First-principles data

With HSE06, we obtain for a neutral Sc antisite on the Ga site (next to 5 Ga, 5 Ni and 2 Sc) in ScNi<sub>5</sub>Ga<sub>7</sub> in C2, no. 5 (26-atom simulation cell, with respect to the elemental phases) (remark: doubtful: it includes the strain energy of another functional's geometry) a defect formation energy of 0.32 eV.
With r2SCAN, we obtain for the (001) surface of scheelite-type BaWO4 in I41/a (6.3 Å film) an electron affinity of 1.99 eV.
Calculations on a 2D sheet of AgSeO3 in P-1, no. 2 (1-layer-thick film) with HSE06+D3(BJ) (remark: doubtful: this k-mesh is coarse for a metal) yield an ionization energy of 7.30 eV.
Calculations on Nb2Co2Cu in P4/mbm with HSEsol yield a computed band gap of 0.00 eV.
Calculations on NaLiSn<sub>2</sub>Br<sub>6</sub> in R3, no. 146 with GW (G0W0 from r2SCAN) yield a computed widest gap near the Fermi level of 3.569 eV and a computed gap between filled and empty levels of 3.569 eV.
Calculations on Cd<sub>2</sub>Zn<sub>2</sub>Hg<sub>2</sub>S<sub>5</sub>Te in P1, no. 1 with HSE06 yield a mean distance from Hg to its 4 nearest neighbours of 2.604 Å.
Calculations on ScAg<sub>3</sub>P<sub>2</sub>O<sub>8</sub> in C2/m, no. 12 with PBEsol yield a mean electron mass of 0.60 m_e.
Calculations on a Fe substitutional on Pd (site 2 of 2) in Pd<sub>2</sub>Al in Pnma, no. 62 (1/16 substitution) with HISS yield a density of states within about 0.4 eV of the Fermi level of 0.235 states/eV per atom, a spin polarisation near the Fermi level of -0.44 %, a net spin moment of the cell of 3.802 μB and a largest spin moment on one atom of 3.610 μB.
With r2SCAN+rVV10, we obtain for a Cd substitutional on Ga (site 2 of 3) in In<sub>4</sub>Ga<sub>3</sub>AlSb<sub>8</sub> in Cm, no. 8 (1/6 substitution) a substitution energy of 0.51 eV.
With r2SCAN+SOC, we obtain for the (100) face of Au<sub>3</sub>Ag in I4/mmm, no. 139 (8.1 Å thick film) (remark: doubtful: it includes the strain energy of another functional's geometry) a surface energy of 1.11 J/m2.
Calculations on a Hf substitutional on Ti (next to 8 Ti, 2 W and 4 Zn) in Ti<sub>5</sub>WZn<sub>2</sub> in I4/mmm, no. 139 (1/20 substitution) with HSE06 yield a density of states within about 0.4 eV of the Fermi level of 0.807 states/eV per atom.
Calculations on the (001) face of Co<sub>2</sub>Ni<sub>3</sub> in I4/mmm, no. 139 (17.5 Å thick film) with PBEsol+DMFT yield a computed band gap of 0.00 eV.
Calculations on the (11-20) face of LaAgSeTe in R-3m, no. 166 (7.1 Å thick film) with PBEsol yield an electron affinity of 3.13 eV.
With HSE12s, we obtain for an Ag substitutional on Pd in MgPt<sub>5</sub>Pd<sub>2</sub> in C2/m, no. 12 (1/8 substitution) a density of states within about 0.4 eV of the Fermi level of 0.628 states/eV per atom.
With r2SCAN, we obtain for Ta<sub>8</sub>CuAuGa<sub>2</sub> in P422, no. 89 a lattice constant a of 6.320 Å, a lattice constant c of 5.092 Å, a density of 15.08 g/cm³, a mean distance to the nearest neighbour of 2.613 Å and a mean distance from Ga to its 10 nearest neighbours of 2.677 Å.
Calculations on BaAg<sub>2</sub>F<sub>8</sub> in I422, no. 97 with LDA yield a computed widest gap near the Fermi level of 1.881 eV and a computed gap between filled and empty levels of 1.881 eV.
With LDA, we obtain for Ag3AuIn8 in P422 (remark: doubtful) a density of states within about 0.4 eV of the Fermi level of 0.339 states/eV per atom.
With SevenNet-l3i5 (machine-learned potential), we obtain for ZnTiO<sub>3</sub> in P-1, no. 2 an energy of formation of -2.32 eV/atom. Experiment gives ZnTiO3 (R-3) a formation enthalpy of -309.1 kcal/mol (298 K).
With SevenNet-l3i5 (machine-learned potential), we obtain for a Lu substitutional on Ag in chalcopyrite AgAlTe<sub>2</sub> (1/10 substitution) a substitution energy of -1.23 eV.
With PET-OMat-S (machine-learned potential), we obtain for Sc5SbTe4 in I4/m a shear modulus (Hill average) of 25.90 GPa, a Young's modulus (Hill average) of 68.09 GPa, an elastic constant C11 of 120.0 GPa, an elastic constant C12 of 37.79 GPa, an elastic constant C13 of 22.19 GPa and an elastic constant C33 of 146.7 GPa.
With BEEF-vdW, we obtain for Y<sub>4</sub>Ga<sub>2</sub>O in I4/mmm, no. 139 a computed band gap of 0.00 eV.
With vdW-DF-C09, we obtain for a two-dimensional (2D) nanosheet of PtSeTe in P-3m1, no. 164 (number of layers: 1) an electron affinity of 4.98 eV.
Calculations on the (100) surface of ZrNb2N in P4/nmm (8.2 Å film) with r2SCAN+SOC yield a computed band gap of 0.00 eV.
Calculations on the (100) face of AuCu<sub>2</sub>NiSn<sub>2</sub> in C2/m, no. 12 (13.0 Å thick film) with vdW-DF2 yield a density of states within about 0.2 eV of the Fermi level of 0.435 states/eV per atom.
With HSE06, we obtain for the (110) face of Ti<sub>3</sub>MnPd<sub>4</sub> in P4/mmm, no. 123 (8.7 Å thick film) (remark: doubtful: it includes the strain energy of another functional's geometry) a surface energy of 1.99 J/m2.
With HSE06, we obtain for Sc<sub>3</sub>Zr<sub>3</sub>MnAs<sub>2</sub> in P31m, no. 157 a density of states within about 0.4 eV of the Fermi level of 0.880 states/eV per atom.
Calculations on the (110) surface of FePt4 in I4/m (8.7 Å film) with HISS (remark: doubtful: it includes the strain energy of another functional's geometry) yield a surface energy of 2.23 J/m2.
Calculations on the (100) face of Y<sub>3</sub>Rh in Pnma, no. 62 (3.5 Å thick film) with r2SCAN yield a surface energy of 1.28 J/m2.
With PBEsol, we obtain for IrSb<sub>2</sub> in P2<sub>1</sub>/c, no. 14 a computed band gap of 0.51 eV. In experiments on it, the band gap is 0.98 eV (polycrystal, from high-temperature transport measurements).
Calculations on Ca<sub>4</sub>Ir<sub>4</sub>SO<sub>13</sub> in P1, no. 1 (closely spaced dopants) with PBEsol yield a density of states within about 0.4 eV of the Fermi level of 0.644 states/eV per atom and an interaction energy of the pair (negative for attraction) of -0.345 eV.
Calculations on the (100) face of MoIr<sub>2</sub>Co in I4/mmm, no. 139 (3.8 Å thick film) with r2SCAN yield a net moment of 0.58 μB/atom.
With PBEsol, we obtain for the (100) surface of NiAgCu2 in I4/mmm (3.7 Å film) (remark: doubtful) a work function of 4.67 eV.